Within HSE06, Sn$_{6}$S$_{3}$Te$_{2}$Se [No. 8] is found to have a computed band gap of 0.41 eV.

LaPtCu$_{4}$ intermetallic [No. 216] was studied in HSE06, where its computed band gap equals 0.00 eV.

In the lab, CuSbS2 (Pnma) shows an optical gap of 1.5 eV (surface oxidised to antimony oxide, optical measurements). Within GW (G₀W₀@r2SCAN), chalcostibite copper antimony disulfide (+1% uniaxial strain along [001], other dimensions held) is found to have a computed band gap of 1.14 eV.

ordered Zr$_{0.5}$Ti$_{0.5}$Te$_{2}$ [No. 10] (+1.2% biaxial strain in the (100) plane) was studied in LDA+SOC, where its computed band gap equals 0.00 eV.

Measurements on MgZn2O3 (alloy, P63mc) find a band gap of 3.99 eV (film, optical transmission). Within DD-r2SCANH, MgZn$_{2}$O$_{3}$ (magnesium zinc oxide) [No. 71] is found to have a computed band gap of 4.39 eV.

Within r2SCAN, ordered Ba$_{0.5}$Sr$_{0.5}$Al$_{2}$S$_{2}$Se$_{2}$ [No. 21] (at 4 GPa) is found to have a computed band gap of 3.74 eV.

Sr$_{2}$IrGe (strontium iridium germanide) [No. 160] (on the lattice of Sr2NiGe) was studied in LAK, where its computed band gap equals 0.00 eV.

Within HSE06, AlBNP [No. 25] (+2.4% uniaxial strain along [001]) is found to have a computed band gap of 0.00 eV.

Within r2SCAN+D3(BJ)-ATM, La3Y2Ta2O12 [Cm] (remark: doubtful: a missing or small moment may come from starting with too little spin, or none) is found to have a computed band gap of 0.00 eV.

Within r2SCAN, Tl$_{2}$LiYI$_{6}$ (thallium lithium yttrium iodide) [No. 225] is found to have a computed band gap of 2.90 eV.

CdAlSbSe [R3m] (-3% biaxial strain in the (0001) plane) was studied in CAM-B3LYP, where its computed band gap equals 3.61 eV.

Within HSE06, IrRh intermetallic [No. 123] is found to have a computed band gap of 0.00 eV.

In the lab, unstrained InSe (phase not stated) shows a band gap of 1.26 eV (bulk). Within PBEsol, rock salt indium monoselenide [No. 225] (+1.5% biaxial strain in the (001) plane) is found to have a computed band gap of 0.00 eV.

Experimentally, unstrained ZnAg2SiS4 (monoclinic, Pc) has a band gap of 3.28 eV (direct). wurtzite-stannite ZnAg$_{2}$SiS$_{4}$ (-2% biaxial strain in the (001) plane) was studied in HSE06, where its computed band gap equals 2.60 eV.

In the lab, TaGeSi (phase not stated) shows a band gap of 0 eV (metallic, no gap). Within HSE06, TaGeSi [C2/c] is found to have a computed band gap of 0.00 eV.

Experimentally, ZnP2 (P41212) has a band gap of 2.14 eV (300 K, indirect absorption edge). ZnP$_{2}$ (zinc diphosphide) [No. 33] was studied in TASK, where its computed band gap equals 2.10 eV.

Within HSEsol, Ga3AlP4 [R3m] (-2.4% uniaxial strain along [0001], other dimensions held) is found to have a computed band gap of 1.92 eV.

Within r2SCANh, In$_{2}$ZrF$_{6}$ (indium zirconium fluoride) [No. 164] (-1.2% biaxial strain in the (0001) plane) is found to have a computed band gap of 3.91 eV.

Cu2TeF6 [R-3] was studied in LDA, where its computed band gap equals 0.50 eV.

Within HSE06, HfFe5 [F-43m] (+1.2% uniaxial strain along [110]) is found to have a computed band gap of 0.00 eV.

Al2PSb [R3m] was studied in PBEsol, where its computed band gap equals 0.31 eV.

WMn$_{2}$Pt intermetallic [No. 123] (+1.6% uniaxial strain along [110]) was studied in HSE06, where its computed band gap equals 0.00 eV.

Sn$_{2}$BiNbO$_{6}$ (tin bismuth niobium oxide) [No. 146] was studied in HSE06, where its computed band gap equals 2.61 eV.

Within HSE06, SrAs$_{2}$O$_{6}$ [No. 162] is found to have a computed band gap of 5.59 eV.

ordered Mg$_{0.25}$Zn$_{0.75}$Te$_{0.25}$S$_{0.5}$Se$_{0.25}$ [No. 38] was studied in r2SCAN+rVV10, where its computed band gap equals 1.14 eV.

In experiments on unstrained FeCo2Ga (Fm-3m), the band gap is 0 eV (metallic, no gap). FeCo$_{2}$Ga intermetallic [No. 225] (+1.5% uniaxial strain along [111], other dimensions held) was studied in HSE06, where its computed band gap equals 0.00 eV.

Within HSE06, TiNbSb (titanium niobium antimonide) [No. 107] is found to have a computed band gap of 0.00 eV.

Within r2SCAN+rVV10, MnFePtAl intermetallic [No. 216] is found to have a computed band gap of 0.00 eV.

Within LDA, MgSn$_{2}$S$_{3}$ (magnesium tin sulfide) [No. 71] (on the lattice of MgPb2S3) (remark: doubtful: the gap is so narrow that the bands may be crossed or inverted) is found to have a computed band gap of 0.12 eV.

Within HSE06, InGa4P4Sb [R3m] is found to have a computed band gap of 0.60 eV.

Within HSE06, ordered Cd$_{0.2}$Hg$_{0.2}$Zn$_{0.6}$Se [No. 44] is found to have a computed band gap of 1.45 eV.

NaN3 [R-3m] was studied in QSGW, where its computed band gap equals 8.43 eV.